DFT results

Ag2NiAl3 (P3m1) / PBEsol / theoretical band gap: 0.00 eV
Hf4AuGeC2 (P-6m2), +3% equibiaxial strain in (0001), other strain components zero / LDA / theoretical band gap: 0.00 eV
Al2Te3 (I41md), +2.4% uniaxial strain along [110] / HSE06 / theoretical band gap: 2.42 eV; vs experiment: unstrained Al2Te3 (phase not stated): band gap 2.5 eV
BaScAgSe3 (P21/m) / HSE06 / theoretical band gap: 1.50 eV
Mg2GaAl3O8 (R3m), +2.4% equibiaxial strain in (10-10), other strain components zero / HSE06 / theoretical band gap: 4.92 eV
Ni2SSe2 (R-3m), at 6 GPa / HSEsol / theoretical band gap: 0.00 eV
K2Al3 (I4/mmm), at the lattice parameters of K2In3 / HISS+SOC / theoretical band gap: 0.68 eV
Cd4ZnO5 (R3m), at 4 GPa / HSE06 / theoretical band gap: 1.05 eV; vs experiment: Cd0.8Zn0.2O (alloy, Fm-3m): optical gap 2.52 eV (film, Optical gap)
GeSi3C3Sn (P3m1), -3% [0001] uniaxial strain / M06-SX / theoretical band gap: 0.00 eV
TiCo5 (F-43m), (001) plane strained biaxially by +0.75% / PBEsol+DMFT / theoretical band gap: 0.00 eV
MnFe2Ni2Ir7 (Cmm2) / HSE06 / theoretical band gap: 0.00 eV
BaMn2As2O (P4/mmm), collinear up-up-down state / HSE06 / theoretical band gap: 0.00 eV
WCrSi4C6 (P3m1), (0001) plane strained biaxially by +0.8% / HSE06 / theoretical band gap: 0.00 eV
FeCoPd4Ni5 (Cm) / HSE06 / theoretical band gap: 0.00 eV
BaCaAg2As2 (P-3m1), -1.5% [11-20] uniaxial strain / r2SCAN0 / theoretical band gap: 1.38 eV
C10H2F4O2S (P-1) / DD-RSH-CAM / theoretical band gap: 6.10 eV
MgSbTe2I (C2/m) / GW (G₀W₀@r2SCAN) / theoretical band gap: 2.01 eV
Cu4InSn2Sb (Pmm2) / N12 / theoretical band gap: 0.00 eV
SbAlO3 (Cm), at the lattice parameters of SbGaO3 / DSH / theoretical band gap: 4.80 eV
C16H11ClO (P1), (001) plane strained biaxially by +0.5% / CAM-B3LYP / theoretical band gap: 5.79 eV
Cu2V2Se3S3 (Pm) / TM / theoretical band gap: 0.00 eV
Lu3CuO6 (P-1) / HSE06 / theoretical band gap: 1.79 eV
CaSeO4 (I41/a), at the lattice parameters of CaMoO4 / PBEsol / theoretical band gap: 3.39 eV
FeCoNi14 (Amm2) / r2SCAN+rVV10 / theoretical band gap: 0.00 eV